## AuCoO$_{2}$ (R-3m)
mBEEF results
volume: 11 Å³/atom

## 4H-silicon carbide (P6$_{3}$mc), started as P63mc (form 1)
SevenNet-l3i5 (machine-learned potential) results
volume: 10 Å³/atom
lab value: SiC (R3m): volume = 10.35 Å³/atom (diffraction)

## Ga$_{4}$GeSe$_{3}$ (P2/c)
DFT (r2SCAN) results
volume: 20 Å³/atom

## Ca$_{6}$SO$_{2}$F$_{6}$ (P-31m)
rVV10 results
volume: 15 Å³/atom

## Na$_{2}$Li$_{4}$Ac$_{2}$BiSb$_{3}$ (Cm)
DFT-PBEsol results
volume: 25 Å³/atom

## Pb$_{3}$CdSSe$_{3}$ (P4mm)
PET-OMat-S (machine-learned potential) results
volume: 28 Å³/atom

## Hf$_{5}$TaAg$_{2}$ (P-4m2)
DFT (r2SCAN) results
volume: 20 Å³/atom

## Co$_{6}$GaAl$_{5}$ (Cmmm)
hybrid DFT (HSE06) results
volume: 11 Å³/atom

## ordered In$_{0.6}$Al$_{0.4}$Sb$_{0.4}$As$_{0.6}$ (Imm2)
DFT (r2SCAN) results
volume: 29 Å³/atom

## AgHg$_{2}$GaS$_{2}$Se$_{2}$ (Cm)
DFT-PBEsol results
volume: 25 Å³/atom

## Pd8Cd (I4/mmm)
MACE-MPA-0 (machine-learned potential) results
volume: 16 Å³/atom

## TaNbVN$_{3}$ (P3m1), +1% biaxial strain in the (0001) plane
r²SCAN-L results
volume: 10 Å³/atom

## Y$_{3}$Ru$_{2}$Sn (P4/mmm)
hybrid DFT (HSE06) results
volume: 22 Å³/atom

## La$_{2}$PdSb$_{2}$ (P6$_{3}$/mmc), at 1.5 GPa
PET-OMat-S (machine-learned potential) results
volume: 29 Å³/atom

## Ta$_{2}$WB$_{6}$ (R-3m), +2% uniaxial strain along [11-20]
DFT-PBEsol results
volume: 9 Å³/atom

## Ta$_{5}$S$_{8}$ (C2/m), at 1.5 GPa
rev-vdW-DF2 results
volume: 18 Å³/atom

## ordered Mg$_{0.5}$Cd$_{0.25}$Zn$_{0.25}$Te (I-42m)
DFT-PBEsol results
volume: 32 Å³/atom

## MgMn$_{4}$Se$_{2}$Te$_{3}$ (I-4m2), spins alternating (100) planes
DFT-PBEsol results
volume: 27 Å³/atom

## L12 PdCu$_{3}$ (Pm-3m)
EAM (force field) results
volume: 13 Å³/atom
lab value: volume = 12.56 Å³/atom (diffraction)

## Mg₂Pb₂SbPAs₂ (P1)
DFT-PBEsol results
volume: 30 Å³/atom

## CaZn (P4/mmm)
optB88-vdW results
volume: 23 Å³/atom

## AuCuCoSn (Ama2)
DFT-PBEsol results
volume: 15 Å³/atom

## As3N5 (C2/c), at 15 GPa
hybrid DFT (HSE06) results
volume: 12 Å³/atom

## SnSi$_{4}$C (Imm2), -2.4% biaxial strain in the (001) plane
PET-OMAD-S (machine-learned potential) results
volume: 18 Å³/atom

## MgHg3S2Se2 (Fmm2)
hybrid DFT (HSE06) results
volume: 27 Å³/atom

## C8H5ClN4 (P-1), at 4.5 GPa
vdW-DF3-opt2 results
remark: doubtful: the cell isn't fully relaxed
volume: 9 Å³/atom
lab value: C8H5ClN4 (P-1) at ambient pressure: volume = 11.48 Å³/atom (187 K, diffraction)

## V3Co (Pm-3n)
HSE03 results
volume: 12 Å³/atom

## Hf2Ir2Co2GaAl (P-4m2), -0.8% biaxial strain in the (001) plane
MACE-MPA-0 (machine-learned potential) results
volume: 15 Å³/atom

## WSn$_{3}$Se$_{8}$ (P2/m)
rev-vdW-DF2 results
volume: 25 Å³/atom

## La4Au3Ge (Pmm2)
PET-OMat-S (machine-learned potential) results
volume: 28 Å³/atom

## Nb$_{3}$W$_{2}$ (C2/m)
PET-OMat-S (machine-learned potential) results
volume: 17 Å³/atom

## RhAuCd$_{2}$In$_{2}$ (P4/mmm)
MACE-MPA-0 (machine-learned potential) results
volume: 23 Å³/atom